Simulation summary

At the DFT (r2SCAN) level, a B2 TiCo(1 1 0) slab (8.4 Å film) (remark: doubtful) shows a D(E) averaged from about 0.2 eV below to about 0.2 eV above EF of 0.564 states/eV per atom, a degree of spin polarisation around EF of 25.24 % and a maximum spin magnetic moment on a single atom of 1.295 μB.
According to DFT-LDA, a (110) film of TiAu (about 7 Å thick, with Pd for the outermost Au) (remark: doubtful) has a work function of 3.87 eV.
According to DFT (PBE), the point defect Mo_V in VTaC in P-3m1, No. 164 (1 in 8) has a D(E) averaged from about 0.4 eV below to about 0.4 eV above EF of 0.452 states/eV per atom.
At the DFT (PBEsol) level, a neutral H interstitial in MoGeSi in Pnma (24-atom cell, from the pure elements) shows a ΔEf of 0.59 eV.
According to DFT (PBEsol), the (100) surface of AlCu in C2/m (7.6 Å film) has a work function of 4.60 eV.
According to RPBE, a Zn5S3Se2(11-20) slab in R3m, No. 160 (5.9 Å film) has an ionization potential (IP) of 6.01 eV.
At the DFT (PBEsol) level, a CuPt-ordered GaInP2(11-20) slab (4.0 Å film) shows an electron affinity χ of 3.74 eV.
At the DFT (PBE) level, an AuCo3(1 1 1) slab in Pm-3m, No. 221 (8.4 Å film) shows a net magnetization of 1.35 μB/atom.
According to DFT (PBE), a PdAg3(1 1 1) slab in Pm-3m, No. 221 (11.8 Å film) has a ⟨dNN⟩ of 2.862 angstrom, a distance between the top and bottom atomic planes of the slab of 9.468 angstrom and a shortest interatomic distance of 2.826 angstrom.
According to DFT-LDA, an isolated sheet of tungsten trisulfide in P4/ncc, No. 130 (3 layers) has an electron affinity χ of 4.91 eV.
According to DFT (PBEsol), the point defect Vac_Se^× (next to 2 Bi and 1 Sc) in a sheet of BiScSSeTe (20-atom cell) (remark: doubtful) has an electron affinity χ of 4.92 eV.
According to SevenNet-0 (machine-learned potential), Ag4GeCS6 in Cm, No. 8 has an enthalpy of formation of -0.02 eV atom⁻¹.
According to DFT (PBEsol), the point defect Ru_Li^× in Zn2RuLi in Fm-3m, No. 225 (32-atom cell, from the pure elements) (remark: doubtful: it includes the strain energy of another functional's geometry) has a ΔEf of 0.80 eV.
At the DFT (PBE) level, an AgW2(11-20) slab in P-3m1, No. 164 (6.9 Å film) shows a work function of 4.84 eV.
At the PET-OMat-S (machine-learned potential) level, HfTiN in Cmmm (remark: without LO-TO splitting) shows a highest-frequency Γ mode without LO–TO splitting of 574 cm-1.
At the DFT (PBE) level, the (111) surface of L12 Fe3Ga in Pm-3m (8.3 Å film) (remark: doubtful: it includes the strain energy of another functional's geometry) shows a surface formation energy of 2.04 J/m².
At the vdW-DF-cx level, the point defect I_S in Hf2SSe2Te in P3m1, No. 156 (1 in 4) (remark: doubtful) shows a D(E) averaged from about 0.4 eV below to about 0.4 eV above EF of 0.243 states/eV per atom.
According to DFT (PBEsol), an anatase-type zirconia(0 0 1) slab in I4_1/amd, No. 141 (10.7 Å film) has an ionization potential (IP) of 5.99 eV.
According to PET-OMAD-S (machine-learned potential), AlGa3As4 in R3m, No. 160 has an enthalpy of formation of -0.34 eV atom⁻¹.
According to DFT (PBEsol), a (100) film of SnO2 (about 7 Å thick, with Se for the outermost O) has a D(E) averaged from about 0.2 eV below to about 0.2 eV above EF of 0.190 states/eV per atom.
As measured, CdI2 (P63mc) has a smallest direct gap of 3.8 eV (at an unstated temperature, by optical reflectivity, on a single crystal). According to r²SCAN+D3(BJ), a sheet of 6H-CdI2 in P-3m1 (4 layers) has a theoretical lowest direct bandgap of 2.791 eV.
When Si3N4 (phase not stated) is measured, the mean surface energy is 1.8 J/m² (clean powder surface). According to MACE-MPA-0+D3(BJ) (machine-learned potential), a beta-silicon nitride(0001) slab (5.9 Å film) has a surface formation energy of 3.00 J/m².
According to DFT (PBEsol), a SnMgO2(0 1 0) slab in P2_1/m, No. 11 (3.5 Å film) has a theoretical bandgap energy of 1.78 eV.
At the DFT (PBE) level, Si2GeSn in Pm, No. 6 (under +1.5% of biaxial strain in the (010) plane ({11-20} on the underlying hexagonal axes)) shows a unit cell dimension a of 7.239 angstrom, a b of 4.088 angstrom and a lattice constant c of 7.274 angstrom.